DFT results

Task: estimate the PBEsol result for Fe5Pd7 in P4/mmm.
Answer: net magnetic moment μ 1.44 μ_B/atom

Q: What does r²SCAN give for the tetragonal Co4Ga5Mn(0 0 1) surface in #123?
A: The work function is 3.98 eV.

Q: What does HSE06, as a correction to r2SCAN+rVV10 give for the monoclinic Dy4S4Te3(1 1 -1) surface in #12 (remark: 4f levels left out)?
A: The HSE06 ionisation potential (IP) for the lowest-energy facet is 5.79 eV and the HSE06 electron affinity is 3.73 eV.

Q: What does r²SCAN give for chalcopyrite cadmium tin diphosphide in #122?
A: The formation energy is -0.18 eV atom⁻¹.
Experiment gives it a formation enthalpy of -89.8 kJ/mol.

Q: What does r2SCANh give for monoclinic copper germanium sulphide?
A: The net magnetic moment μ is 0.00 μ_B/atom.

Task: estimate the HSE06 result for orthorhombic CoLa2O4.
Answer: calculated E_g (direct) 3.07 eV and calculated band-gap energy (incl. SOC) 3.05 eV

Q: What does r²SCAN give for Ti6Co5Cu in Immm?
A: The net magnetic moment μ is 0.29 μ_B/atom.

Task: estimate the r²SCAN result for tetragonal AlCdZr2 in #123.
Answer: G 37 GPa and modulus of elasticity 99 GPa

Task: estimate the r²SCAN result for pyrochlore lanthanum stannate.
Answer: cell volume per atom 14.0 A^3/atom

Q: What does r2SCAN+rVV10 give for tetragonal Mg8Pd in #139?
A: The net magnetic moment μ is 0.00 μ_B/atom.

Q: What does r²SCAN give for orthorhombic Fe2Ge7Sm3 in #65?
A: The cell volume per atom is 19.2 A^3/atom.

Task: estimate the r²SCAN result for orthorhombic Al6Cu6Mg in #71.
Answer: mass density 5.22 g/cm3, decomposition energy (negative if stable) 23 meV atom⁻¹, cohesive energy (E_coh) 3.81 eV atom⁻¹ and density of states at the Fermi energy 0.28 per eV per atom

Q: What does r²SCAN give for ErHf3N4 in Pm-3m?
A: The formation energy is -1.92 eV atom⁻¹.

Q: What does PBEsol give for orthorhombic Ge3Sc in #63?
A: The net magnetic moment μ is 0.00 μ_B/atom.

Q: What does r²SCAN give for rhombohedral C4OZr5 in #166?
A: The formation energy is -1.39 eV atom⁻¹.

Task: estimate the r2SCAN+rVV10 result for the tetragonal AlCaLaO4(1 0 0) surface in #107 (atoms: as cut).
Answer: semilocal ionization energy 4.31 eV and electron affinity (semilocal DFT) 0.91 eV

Task: estimate the r²SCAN result for the monoclinic Al7La2(2 0 -3) surface in #12.
Answer: work function 3.56 eV

Task: estimate the a search for surface states (r2SCAN) result for triclinic Cu2SeSnTe3Zn in #1 (face: (2 0 -1)) (remark: a narrow gap among heavy atoms, without spin-orbit coupling).
Answer: calculated total extent of surface states into the band gap 0.24 eV

Q: What does HSE06 give for rhombohedral Al3CdGaSb4Se in #160?
A: The calculated E_g is 1.32 eV.

Q: What does r2SCAN (on a learned potential's structures, which DFT didn't relax again where its forces were small, with any size correction from that potential's own relaxations) give for monoclinic Pd5Si in #12 (ion: H, by: interstitial, directions: 1)?
A: The interstitial H migration barrier along the lowest-energy path is 0.08 eV.

Task: estimate the r²SCAN result for triclinic Al13Fe2 in #2.
Answer: mass density 3.44 g/cm3, decomposition energy (negative if stable) 80 meV atom⁻¹, cohesive energy (E_coh) 3.78 eV atom⁻¹ and density of states at the Fermi energy 0.37 per eV per atom

Q: What does r2SCAN+rVV10 give for cubic Hf6NZn6 in #227?
A: The Wulff shape elongation is 1, the degree of flatness of the equilibrium particle shape is 1, the weighted surface energy of the Wulff shape is 2.18 J/m^2, the E_form (5 nm NP) is -0.306 eV atom⁻¹ and the sphericity Ψ of the equilibrium particle shape is 0.97.

Q: What does HSE06+D3 give for trigonal bismuth tellurium iodide in #156?
A: The formation energy is -0.37 eV atom⁻¹.
Measurements on it find a formation enthalpy of -82.58 kJ/mol (298 K, EMF data of Aliev and Babanly 2008).

Q: What does r2SCAN+rVV10 give for the (103) surface of Ta2Mo in I4/mmm?
A: The surface formation energy is 3.09 J/m^2.

Task: estimate the r2SCAN+U result for 12R-Rb2LiFeF6 in R-3m.
Answer: G 25 GPa and modulus of elasticity 64 GPa

Q: What does r²SCAN give for orthorhombic Li5Pd3 in #65?
A: The cell volume per atom is 13.5 A^3/atom.

Q: What does the study of a defect in HSE06 (with r2SCAN+rVV10's lattice and size correction) give for Ge substituting for Al in trigonal Al2Mg2S2Se3 in #164?
A: The acceptor transition level of the defect above the valence band maximum (HSE06) is 0.96 eV, the deepest defect level from the nearest band edge (HSE06) is 0.96 eV and the HSE06 depth of the Ge donor level below the CBM is 1.59 eV.

Q: What does r²SCAN give for the orthorhombic Fe5Ir3(1 1 2) surface in #65?
A: The surface formation energy is 2.62 J/m^2.

Task: estimate the rev-vdW-DF2 result for rhombohedral Bi2Te3 in R-3m.
Answer: weighted surface energy of the Wulff shape 0.31 J/m^2, percentage of total facet area from the dominant form in the equilibrium morphology 46 %, degree of flatness of the equilibrium particle shape 2.37, Wulff shape elongation 1, sphericity Ψ of the equilibrium particle shape 0.82 and E_form (5 nm NP) -0.124 eV atom⁻¹

Q: What does r²SCAN give for trigonal FeNa6O36Ru5Sr18 in #147?
A: The mass density is 5.16 g/cm3, the decomposition energy (negative if stable) is 0 meV atom⁻¹ and the cohesive energy (E_coh) is 5.11 eV atom⁻¹.

Task: estimate the r2SCAN+rVV10, without spin-orbit coupling, over all directions result for rhombohedral CoH6Nd in #166.
Answer: conduction-band effective mass 0.66 mₑ

Q: What does r²SCAN give for the rhombohedral Ge4Ni6Sc(10-11) surface in #166 (remark: on (10−11), C next to Ni, O to Ni and Sc)?
A: The r2SCAN energy of CO2 fragments coadsorbed on neighboring sites is -1.24 eV.